First-principles data

Ca5OSe4 (space group I4/mmm) (at 8 GPa) was studied in optB88-vdW, where its volume equals 21.3 Å³/atom.
Within LDA, SnSiC₂ (space group #115) (on the lattice of GeSiC2) is found to have a hole mass (harmonic mean over directions) of 0.431 m_e.
indium monosulfide (space group #187) (on the lattice of InSe) was studied in CHGNet 0.3.0+D3(BJ) (machine-learned potential) (remark: without LO-TO splitting), where its highest zone-center phonon frequency equals 199 cm-1. Experimentally, unstrained InS (Pnnm) has a highest zone-centre phonon of 317.6 cm⁻¹ (single crystal, 300 K, Raman scattering).
Within PBE+D3(BJ), In₂TeSe (space group #160) (at 2 GPa) is found to have a volume of 30.0 Å³/atom.